- SmCuIn (P-62m): r2SCAN meta-GGA average volume per atom 21.7 Å3/atom
- Ac6NpO12 (R-3): r2SCAN meta-GGA average volume per atom 18.2 Å3/atom
- EuOs4Sb12 (Im-3): r2SCAN+rVV10 average volume per atom 23.9 Å3/atom
- TlNpSn2I8 (P2/m): r2SCAN+U average volume per atom 45.4 Å3/atom
- NbPdTe2 (P21/c): r2SCAN+rVV10 average volume per atom 24.5 Å3/atom
- Sr3Fe2O4Cl2 (I4/mmm): r2SCAN+U average volume per atom 16.7 Å3/atom
- AcGaSe3 (C2/m): r2SCAN+rVV10 average volume per atom 27.8 Å3/atom
- SrRhGa6 (P4/mmm): r2SCAN meta-GGA average volume per atom 19.1 Å3/atom
- BaLaSi2 (Amm2): r2SCAN meta-GGA average volume per atom 28.7 Å3/atom
- C17H12Cl5N4Re (P-1): r2SCAN+rVV10 average volume per atom 12.5 Å3/atom
- Tl3PbBr5 (P212121): r2SCAN+rVV10 average volume per atom 32.3 Å3/atom; vs observed: volume 33.08 Å³/atom (diffraction)
- CeNi5Si2 (Immm): r2SCAN meta-GGA average volume per atom 13.5 Å3/atom
- C20H14 (P2_1): r2SCAN+rVV10 average volume per atom 9.4 Å3/atom; vs observed: volume 9.96 Å³/atom (180 K, diffraction)
- LaY3S4 (Cmmm): r2SCAN meta-GGA average volume per atom 22.2 Å3/atom
- Ti11Zn9Ga4 (Cmmm): r2SCAN meta-GGA average volume per atom 15.5 Å3/atom
- TaNiSe5 (Cmcm): r2SCAN+rVV10 average volume per atom 21.4 Å3/atom